Computed values

Formula; Space group; System; Method; Remark; Result; measured
Cu2 Mg1 S1 Se3 Si1; Cm; -; r2SCAN; -; "shear modulus 28 GPa; E 73 GPa"; -
As2 Cd1 Sn2; R3̄m; -; the RPA on formation and cohesion (on r²SCAN's orbitals); from white Sn; random-phase-approximation (RPA) formation energy -0.09 eV/atom; -
Mo1 O24 Sc7 Y8(111̄) surface; P1̄; -; r2SCAN; -; surface energy 1.56 J/m²; -
indium(III) fluoride; R3̄c; non-spin-polarized; r²SCAN+rVV10; -; heat of formation -2.83 eV/atom; InF3 (R-3c): formation enthalpy -1189 kJ/mol, or -3.081 eV/atom
Mn1 O3 Zr1; R3̄; -; r²SCAN+U; -; bulk elastic modulus 156 GPa; -
Cu2MgGeSe4; I-4; -; DD-r²SCANH with spin-orbit coupling; -; calculated energy band gap 1.13 eV; -
Br1 Lu1 O3 Ti1; C2/m; -; HSE06; -; V/N 15.3 Å³/atom; -
zinc molybdate; P1̄; Zn-site In; the study of a defect in HSE06 (with r²SCAN's lattice and size correction); -; "HSE06 defect acceptor level above the VBM 5.02 eV; ionisation energy of the defect's deepest level with respect to the nearer band edge (HSE06) 0.81 eV; In donor level below the conduction band minimum (HSE06) 0.81 eV"; -
Ge1 In2 N4 Zn1; I4̄2m; -; HSE06; -; "calculated minimum direct band gap 1.52 eV; calculated Eg (with SOC) 1.52 eV"; -
Ag1 F8 O40 Ti8 Tl7 W8(021) surface; Cm; -; r2SCAN; -; surface energy 0.70 J/m²; -
O3 Sn1 Zr1; R3̄; Ni at an interstitial site; r²SCAN+rVV10, against HSE06's band edges; -; "donor energy level below the bottom of the conduction band 1.70 eV; defect acceptor level above the valence band edge 2.13 eV; distance of the deepest charge transition level from the closer band edge 1.24 eV"; -
Hf3 N8 Sc5; R3̄m; -; r2SCAN; -; "surface energy γ of the lowest-energy face in its most stable termination at the nitrogen-rich limit 1.53 J/m²; work function of the most stable termination of the lowest-energy surface in the N-rich limit 1.94 eV"; -
lanthanum borogermanate stillwellite; P3₁; -; r2SCAN; -; "flatness of the Wulff polyhedron 1; relative area of the most exposed facet family in the Wulff construction 67 %; surface energy weighted by Wulff facet area fractions 0.96 J/m²; formation energy ΔEf for a 5 nm crystallite -2.679 eV/atom"; -
SmVO4; I41/a; -; r2SCAN; -; V/N 12.4 Å³/atom; SmVO4 (I41/amd): volume 13.89 Å³/atom (diffraction)
Cl2 F2 Pb1 Ra1; P4mm; -; HSE06; -; calculated energy band gap 4.96 eV; -
Zn8Ga15SbO32; R-3m; -; r²SCAN, harmonic; -; "r2SCAN-calculated lowest optical vibrational frequency at Γ (minus sign for imaginary modes) 47 1/cm; highest q = 0 phonon frequency from the analytic part of the r2SCAN dynamical matrix 695 1/cm; lowest cell-doubling phonon frequency (r2SCAN, negative if imaginary) -25 1/cm; r²SCAN minimum phonon frequency (negative if imaginary, otherwise set to 0) -25 1/cm; maximum phonon frequency (r2SCAN) 695 1/cm"; -
Bi3 Nb12 O36 Ru1; P1; -; r2SCAN; the magnetic order is undecided; "largest atomic magnetic moment 3.32 μB; net magnetization 0.09 T; ferromagnetic stabilization energy relative to the lowest competing magnetic order -1 meV per magnetic atom"; -
AgCu2SbTe4; I-42m; (102) surface; r²SCAN+rVV10; -; surface energy 0.40 J/m²; -
κ-Hf₉W₄B; -; -; r2SCAN; -; heat of formation -0.18 eV/atom; -
CaGeSe2; R-3m; -; HSE06; -; "calculated minimum direct band gap 1.94 eV; calculated Eg (with SOC) 1.91 eV"; -
Co6 Ge2 Si1; Amm2; -; r2SCAN; -; "ρ 8.55 g/cm³; decomposition energy (negative if stable) 99 meV per atom; cohesive energy (E_coh) 4.59 eV/atom; density of states at the Fermi energy 0.44 per eV per atom"; -
Ca2 Ge1 Pd3(101̄1) surface; R3̄m; -; r2SCAN; on (10−11), nearest to Ge and Pd; "r²SCAN barrier height ΔE‡ for dissociating adsorbed N₂ 3.15 eV; ΔE‡_diss from N₂(g) (r²SCAN) 2.34 eV; r2SCAN energy of N₂ fragments coadsorbed on neighboring sites 1.48 eV; ETS(N₂ dissociation, r²SCAN) 2.340 eV"; -
Ag7 Cd4 Ge4 In1 S16; P1; -; r²SCANh; -; calculated energy band gap 1.44 eV; -
Al2 O1 Sc4; I4/mmm; -; r2SCAN; -; bulk elastic modulus 85 GPa; -
Bi(SO4)F3; P212121; -; HSE06+D3; -; calculated energy band gap 2.73 eV; -
Hg1 Mg1 P4 Si2; I4̄; -; r²SCANh; -; "calculated minimum direct band gap 2.29 eV; calculated Eg (with SOC) 2.26 eV; ρ 4.03 g/cm³; decomposition energy (negative if stable) -5 meV per atom"; -
K2CeO3; C2/m; -; r2SCAN; -; bulk elastic modulus 66 GPa; -
Ba1 Co1 Nd2 O5(011) surface; Immm; -; r2SCAN; -; surface energy 1.02 J/m²; -
Cd3 Ga1 O4(010) surface; Pmn2₁; -; r2SCAN; -; ionization potential (IP) 4.58 eV; -
beryllium sulphate(100) surface; I4̄; -; r²SCAN+rVV10; -; "electron affinity (semilocal DFT) 1.98 eV; ionization potential (semilocal DFT) 9.87 eV"; -
Ag16 Cd7 Cr1 O32 Si8; C2; -; HSE06; -; calculated energy band gap 1.20 eV; -
CTe2; I-42d; -; r²SCAN+rVV10; -; V/N 24.6 Å³/atom; -